Computed values

Calculations on Ti3MnC2As2 (P3m1) with r²SCAN+SOC yield an orbital moments (spins along c, Mn) of 0.012 μB and an orbital moments (spins along a, Mn) of 0.015 μB.

Experiment gives GeTe (R3m) a shear modulus of 23.4 GPa (ultrasonic pulse-echo time of flight), a Young's modulus of 58.5 GPa (rhombohedral, ceramic, 300 K, derived from ultrasonic sound velocities) and a Poisson's ratio of 0.27 (resonant ultrasound spectroscopy at room temperature). With rVV10, we obtain for rhombohedral germanium(II) telluride an isotropic shear modulus of 21.3 GPa, an isotropic Young's modulus of 52.9 GPa, an isotropic Poisson's ratio of 0.239, an elastic constant C11 of 81.2 GPa, an elastic constant C12 of 19.5 GPa and an elastic constant C13 of 20.8 GPa.